RuBiO4 (space group Cmcm)
functional: r2SCAN meta-GGA
volume: 13.0 Å³ per atom

CrCoAs₂ (space group Pmn2₁)
functional: DFT (PBEsol)
volume: 13.7 Å³ per atom

Ta4Ti2SnPb (space group C2)
functional: SevenNet-0 (machine-learned potential)
volume: 18.9 Å³ per atom

strontium hydride fluoride (SrHF) (space group P4/nmm)
functional: MS0
volume: 16.6 Å³ per atom

Al₂BAs₃ (space group Imm2)
functional: r2SCAN meta-GGA
volume: 19.6 Å³ per atom

CaBiS2Br (space group C2/m)
functional: PET-MAD-S 1.6+D3(BJ) (machine-learned potential)
volume: 26.9 Å³ per atom

ordered Mg₀.₇₅Zn₀.₂₅O (space group Cmmm)
functional: MACE-MPA-0 (machine-learned potential)
volume: 9.8 Å³ per atom

ordered Pt₂AgSe₀.₅S₂.₅ (space group Cm)
functional: r2SCAN meta-GGA
volume: 19.1 Å³ per atom

Pd₂RhNi₇ (space group C2)
functional: HSEsol
volume: 12.1 Å³ per atom

V4Pt5Au (space group P4/mmm)
functional: r2SCAN meta-GGA
volume: 14.5 Å³ per atom

Ni3Co4Al (space group P4/mmm)
functional: r2SCAN meta-GGA
volume: 11.0 Å³ per atom

ordered NbMo₃.₅W₂.₅ (space group Pm)
functional: PET-MAD-S 1.6 (machine-learned potential)
volume: 16.1 Å³ per atom

Sn₂Zn₂Eu (space group P4/nmm)
functional: r2SCAN meta-GGA
volume: 23.6 Å³ per atom

InNi₃Mg₂ (space group P6₃/mmc)
functional: MACE-MPA-0 (machine-learned potential)
volume: 15.3 Å³ per atom

NiCu₃Co₂W₂ (space group Fmmm)
functional: DFT (PBEsol)
volume: 12.0 Å³ per atom

YZn2Ga2 (space group I4/mmm)
functional: DFT (PBEsol)
volume: 17.5 Å³ per atom

CdRb₂F₂Cl₂ (space group I4/mmm)
functional: DFT (PBEsol)
volume: 23.4 Å³ per atom

FeMnPtPd2Ni3 (space group Pm)
functional: r²SCAN+rVV10
volume: 13.0 Å³ per atom

CsAg3Se2 (space group C2/m)
functional: r²SCAN+rVV10
volume: 25.6 Å³ per atom
experiment: volume = 26.02 Å³/atom (diffraction)

Pd₈SbSe₂ (space group C2/m)
functional: PET-MAD-S 1.6 (machine-learned potential)
volume: 16.5 Å³ per atom

NbZr₃HfN₅ (space group I4mm)
functional: r²SCAN+D3(BJ)
volume: 11.6 Å³ per atom

SnHgCu₂Se₃S (space group Cm)
functional: optB88-vdW
volume: 25.2 Å³ per atom

hexagonal close-packed nickel
functional: MEAM (force field)
volume: 10.9 Å³ per atom
experiment: Ni (Fm-3m): volume = 10.94 Å³/atom (diffraction)

strontium stannate (SrSnO₃) (space group Imma)
functional: r2SCAN meta-GGA
volume: 13.3 Å³ per atom
experiment: SrSnO3 (Pnma): volume = 13.07 Å³/atom (diffraction)

Bi4SSeTe4 (space group Cm)
functional: DFT-LDA
volume: 30.4 Å³ per atom

Cu3AgCd2Sn2Se8 (space group C2)
functional: DFT (PBEsol)
volume: 24.8 Å³ per atom

CoV₇ (space group I4/mmm)
functional: MEAM (force field)
volume: 13.3 Å³ per atom

BaSrPbV2O8 (space group R3m)
functional: HSE06 hybrid DFT
volume: 15.2 Å³ per atom

low-cristobalite aluminium phosphate
functional: PET-OMAD-S (machine-learned potential)
volume: 15.4 Å³ per atom
experiment: AlPO4 (P3121): volume = 12.89 Å³/atom (diffraction)

silver indium selenide (AgInSe₂) (space group Pna2₁)
functional: r2SCAN meta-GGA
volume: 28.1 Å³ per atom
experiment: AgInSe2 (I-42d): volume = 27.00 Å³/atom (diffraction)

Pb₃BaSeS₃ (space group I4/mmm)
functional: HSE06 hybrid DFT
volume: 28.9 Å³ per atom

MoBa₂O₄ (space group I4/mmm)
functional: r2SCAN meta-GGA
volume: 15.5 Å³ per atom